Simulation summary

Q: What does SCC-DFTB (tight binding) give for hexagonal diamond Si (space group No. 194) (-2% biaxial strain in the (11-20) plane)?
A: The mean atomic volume is 19.8 Å³/atom.
In experiments on unstrained Si (Fd-3m), the volume is 20.02 Å³/atom (diffraction).

Task: estimate the SevenNet-l3i5 (machine-learned potential) result for LuNbS4 (space group C2/c).
Answer: mean atomic volume 21.2 Å³/atom

Q: What does HSE06+D3(BJ) give for indium gallium sulfide (InGaS2) (space group No. 160) (-0.5% uniaxial strain along [0001])?
A: The mean atomic volume is 22.9 Å³/atom.

Q: What does PET-OMAD-S (machine-learned potential) give for molybdenum carbide (MoC) (space group No. 63) (at 4 GPa)?
A: The mean atomic volume is 10.8 Å³/atom.

Q: What does HISS give for CuPdAs (space group P4/nmm)?
A: The mean atomic volume is 14.8 Å³/atom.

Q: What does PBEsol give for Ta3As5 (space group Cmcm)?
A: The mean atomic volume is 18.5 Å³/atom.

Task: estimate the rev-vdW-DF2 result for intermetallic Nb2W5 (space group No. 166) (+1% biaxial strain in the (0001) plane).
Answer: mean atomic volume 16.6 Å³/atom

Task: estimate the PBEsol result for intermetallic V2MoPd (space group No. 129).
Answer: mean atomic volume 14.0 Å³/atom

Task: estimate the PBEsol result for sodium lead selenide (Na2Pb2Se3) (space group No. 12).
Answer: mean atomic volume 32.1 Å³/atom

Task: estimate the PBEsol result for aluminum silicide (Al6Si5) (space group No. 167) (-2.4% biaxial strain in the (0001) plane).
Answer: mean atomic volume 18.4 Å³/atom

Q: What does PBEsol give for In4C3 (space group R-3m)?
A: The mean atomic volume is 16.7 Å³/atom.

Q: What does SevenNet-l3i5 (machine-learned potential) give for intermetallic La3Zn2Al (space group No. 123)?
A: The mean atomic volume is 26.9 Å³/atom.